Task: estimate the PET-OMAD-S (machine-learned potential) result for tetragonal YBaAs [#139] (-2% biaxial strain in the (110) plane).
Answer: V/N 26.5 Å³ per atom

Q: What does DFT (PBE) give for trigonal ordered Ge$_{0.5}$Si$_{0.5}$O$_{2}$ [#164]?
A: The V/N is 19.2 Å³ per atom.

Task: estimate the DFT (r2SCAN) result for hexagonal MoHfN$_{2}$ [#187] (+1% biaxial strain in the (0001) plane).
Answer: V/N 10.9 Å³ per atom

Task: estimate the vdW-DF-C09 result for orthorhombic HfTi$_{3}$CN$_{3}$ [#38] (+0.75% biaxial strain in the (100) plane).
Answer: V/N 10.3 Å³ per atom

Q: What does MACE-MPA-0+D3(BJ) (machine-learned potential) give for hexagonal AgH (silver hydride) [#186]?
A: The V/N is 10.9 Å³ per atom.

Task: estimate the DFT-LDA result for Zn4HfSiO8 [I-4].
Answer: V/N 11.9 Å³ per atom

Q: What does PET-MAD-S 1.6+D3(BJ) (machine-learned potential) give for trigonal ordered GaTe$_{0.25}$Se$_{0.5}$S$_{0.25}$ [#156]?
A: The V/N is 24.9 Å³ per atom.

Q: What does PET-MAD-S 1.6 (machine-learned potential) give for tetragonal Nb$_{3}$PbBa$_{2}$O$_{9}$ [#123] (at 5 GPa)?
A: The V/N is 13.3 Å³ per atom.

Task: estimate the DFT (PBEsol) result for trigonal Zn$_{2}$AsI [#156].
Answer: V/N 23.2 Å³ per atom

Task: estimate the DFT-LDA result for YCu [Pm-3m].
Answer: V/N 19.3 Å³ per atom

In the lab, TiH2 (Fm-3m) shows a volume of 7.25 Å³/atom (diffraction).
Q: What does DFT (r2SCAN) give for δ-titanium hydride [#225]?
A: The V/N is 7.1 Å³ per atom.

Q: What does MACE-MPA-0 (machine-learned potential) give for orthorhombic Ti$_{2}$CN [#25]?
A: The V/N is 9.8 Å³ per atom.

Q: What does MACE-MPA-0+D3(BJ) (machine-learned potential) give for orthorhombic ZrSr$_{2}$O$_{4}$ [#55]?
A: The V/N is 15.1 Å³ per atom.

Task: estimate the DFT (PBEsol) result for monoclinic ordered ZnS$_{0.75}$Se$_{0.25}$ [#6].
Answer: V/N 20.0 Å³ per atom

In experiments on LuVO4 (I41/amd), the volume is 12.80 Å³/atom (298 K, diffraction).
Q: What does PBE+U give for zircon-type LuVO4 [I41/amd]?
A: The V/N is 13.1 Å³ per atom.

Task: estimate the MACE-MPA-0+D3(BJ) (machine-learned potential) result for rhombohedral AlBiO$_{3}$ [#160].
Answer: V/N 13.1 Å³ per atom

In the lab, GaN (P63mc) shows a volume of 11.52 Å³/atom (diffraction).
Task: estimate the PET-MAD-S 1.6+D3(BJ) (machine-learned potential) result for zinc-blende GaN [F-43m].
Answer: V/N 11.3 Å³ per atom

When VO2 (P21/c) is measured, the volume is 9.79 Å³/atom (diffraction).
Task: estimate the DFT (PBE) result for tetragonal VO$_{2}$ (vanadium dioxide) [#87].
Answer: V/N 12.1 Å³ per atom

Task: estimate the PET-OMat-S (machine-learned potential) result for orthorhombic Hf$_{3}$CN$_{2}$ [#71].
Answer: V/N 12.0 Å³ per atom

Experiment gives SiBr3 (C2/m) a volume of 33.76 Å³/atom (173 K, diffraction).
Q: What does CHGNet 0.3.0+D3(BJ) (machine-learned potential) give for monoclinic SiBr$_{3}$ (hexabromodisilane) [#12]?
A: The V/N is 31.4 Å³ per atom.

Experimentally, TaF5 (C2/m) has a volume of 14.23 Å³/atom (diffraction).
Task: estimate the PET-OMat-S+D3(BJ) (machine-learned potential) result for TaF5 [I4/m].
Answer: V/N 14.7 Å³ per atom

In experiments on unstrained SiO2 (P3221), the volume is 12.58 Å³/atom (298 K, diffraction).
Task: estimate the DFT (PBEsol) result for trigonal SiO$_{2}$ (silica) [#152] (+3.6% biaxial strain in the (0001) plane).
Answer: V/N 13.7 Å³ per atom

Task: estimate the DFT-LDA result for trigonal MoNbS$_{3}$Se [#156].
Answer: V/N 18.3 Å³ per atom

Q: What does PET-OMat-S (machine-learned potential) give for orthorhombic CdCuAg [#74] (+1.5% uniaxial strain along [001])?
A: The V/N is 17.5 Å³ per atom.

Q: What does DFT (PBE) give for tetragonal Al$_{2}$YLaO$_{6}$ [#123] (-1.5% biaxial strain in the (001) plane)?
A: The V/N is 10.5 Å³ per atom.

As measured, unstrained BAs (F-43m) has a volume of 13.63 Å³/atom (diffraction).
Task: estimate the MACE-MPA-0 (machine-learned potential) result for wurtzite boron arsenide [#186] (+2.4% biaxial strain in the (0001) plane).
Answer: V/N 14.6 Å³ per atom

Q: What does DFT-LDA give for orthorhombic AlGa$_{2}$As$_{2}$Sb [#44] (-1.5% uniaxial strain along [100])?
A: The V/N is 24.0 Å³ per atom.

As measured, unstrained TiO2 (Pbca) has a volume of 10.72 Å³/atom (diffraction).
Task: estimate the Buckingham (force field) result for brookite TiO2 [Pbca] (-3% uniaxial strain along [001]).
Answer: V/N 10.5 Å³ per atom

Q: What does MACE-MPA-0 (machine-learned potential) give for monoclinic ordered NbAs$_{0.5}$P$_{0.5}$ [#7] (+0.75% uniaxial strain along [001])?
A: The V/N is 16.6 Å³ per atom.

Experiment gives GaAs (F-43m) a volume of 22.59 Å³/atom (diffraction).
Task: estimate the DFT (PBEsol) result for wurtzite gallium arsenide.
Answer: V/N 23.1 Å³ per atom

In experiments on unstrained ZnGeAs2 (I-42d), the volume is 22.40 Å³/atom (diffraction).
Task: estimate the DFT-LDA result for chalcopyrite zinc germanium arsenide (+1.5% uniaxial strain along [001]).
Answer: V/N 22.2 Å³ per atom

Q: What does MACE-MPA-0 (machine-learned potential) give for NbMnB4 [Pmmm] (-3% uniaxial strain along [010])?
A: The V/N is 8.5 Å³ per atom.